DFT results

HSE03 run on K₃NdO₈P₂ (#11) finished: max. atomic spin moment m_s = 2.826 Bohr magnetons
PW91 run on H₂NiO₂ (#164), isolated sheet, 1-layer slab finished: max. atomic spin moment m_s = 1.626 Bohr magnetons
HSE06 run on Cr2FeCoO6 (R3) finished: max. atomic spin moment m_s = 4.022 Bohr magnetons
PBE run on silver chromium disulfide (AgCrS₂) (#160), (112̄0) surface, 3.5 Å slab finished: max. atomic spin moment m_s = 2.867 Bohr magnetons
PBE run on (112̄0)-oriented As₂NiO₆ surface (#162), 9.7 Å slab finished: max. atomic spin moment m_s = 1.614 Bohr magnetons
r2SCAN run on MgZnSn4O10 (Amm2), In substituting for Sn (site 1 of 2), 1 in 12 finished: max. atomic spin moment m_s = 0.142 Bohr magnetons
r2SCAN+rVV10 run on CaFe2Si4O12 (C2) (remark: not the ground state) finished: max. atomic spin moment m_s = 3.985 Bohr magnetons
PBEsol run on AgP₂S₆Sc (#163), substitutional calcium on the scandium site, 1 in every 4 substituted finished: max. atomic spin moment m_s = 0.148 Bohr magnetons
r2SCAN run on Cl₅IK₂Re (#107) finished: max. atomic spin moment m_s = 2.506 Bohr magnetons
HSE06@PBE run on antifluorite Li2S (Fm-3m), neutral H interstitial, 48-atom cell (remark: doubtful: differences from other cells or methods may come from unequal k-meshes, smearings or other settings) finished: max. atomic spin moment m_s = 0.191 Bohr magnetons
PBE run on chromium tantalate (CrTaO₄) (#119) finished: max. atomic spin moment m_s = 2.804 Bohr magnetons
r2SCAN+D3(BJ) run on O₆SnSr₂Ti (#87), neutral strontium vacancy, periodic cell with 30 atoms finished: max. atomic spin moment m_s = 0.155 Bohr magnetons
PBEsol run on (0001)-oriented hexagonal gadolinium oxide surface (#164), 5.8 Å slab finished: max. atomic spin moment m_s = 6.760 Bohr magnetons
PBE run on M'-yttrium tantalate (#13), neutral hydrogen interstitial, periodic cell with 24 atoms (remark: doubtful) finished: max. atomic spin moment m_s = 0.186 Bohr magnetons
PBE+U run on iron aluminate spinel finished: max. atomic spin moment m_s = 3.721 Bohr magnetons
PBEsol run on F₄MgNi (#65) finished: max. atomic spin moment m_s = 1.686 Bohr magnetons
PBE run on Na6Sn2S7 (C2/c), In substituting for Sn, 1 in 4 finished: max. atomic spin moment m_s = 0.166 Bohr magnetons
PBE+U run on yttrium nickelate (YNiO₃) (#62) finished: max. atomic spin moment m_s = 1.201 Bohr magnetons [experimental value: YNiO3 (monoclinic perovskite, P21/c): ordered moment = 1.4 μB (for Ni, Ni2+ site of charge-disproportionated structure)]
r2SCAN run on Al₄Tb (#74) finished: max. atomic spin moment m_s = 6.049 Bohr magnetons
HSE03 run on BiFe₂O₆Sc (#146) (remark: not the ground state) finished: max. atomic spin moment m_s = 3.968 Bohr magnetons
PBEsol run on Al₂O₆TiY (#146) finished: max. atomic spin moment m_s = 0.754 Bohr magnetons
PBEsol run on HfO₈Si₂Zr (#8), substitutional vanadium on the silicon site (site 1 of 2), 1 in every 6 substituted (remark: doubtful) finished: max. atomic spin moment m_s = 0.663 Bohr magnetons
PBE run on AlFeLa₂O₆ (#148) (remark: not the ground state) finished: max. atomic spin moment m_s = 3.785 Bohr magnetons
r2SCAN run on nickel orthosilicate spinel finished: max. atomic spin moment m_s = 1.661 Bohr magnetons [experimental value: Ni2SiO4 (Pnma): ordered moment = 2.03 μB (for Ni, 2 K, neutron powder diffraction)]
r2SCAN+rVV10 run on ilmenite-type MnNiO₃ finished: max. atomic spin moment m_s = 2.708 Bohr magnetons [experimental value: ordered moment = 2.2 μB (for Mn, neutron diffraction)]
PBE run on FeAlF5 (Immm) finished: max. atomic spin moment m_s = 3.671 Bohr magnetons
PBEsol run on ClCrO₄Sr₂ (#57) finished: max. atomic spin moment m_s = 0.700 Bohr magnetons
HSE03 run on vanadium monoselenide (VSe) (#194), (112̄0) surface, 5.5 Å slab (remark: not the ground state) finished: max. atomic spin moment m_s = 2.208 Bohr magnetons
PBE run on L12 Ni3Fe (Pm-3m), (111) surface, 8.2 Å film finished: max. atomic spin moment m_s = 2.958 Bohr magnetons
r2SCAN run on In4Sc4Cd4O15N (R3m) finished: max. atomic spin moment m_s = 0.614 Bohr magnetons
PBE+U run on sodium chromium disulfide (NaCrS₂) (#164), (112̄0) surface, 7.0 Å slab finished: max. atomic spin moment m_s = 3.164 Bohr magnetons
rev-vdW-DF2 run on NiBrI (R3m) finished: max. atomic spin moment m_s = 1.232 Bohr magnetons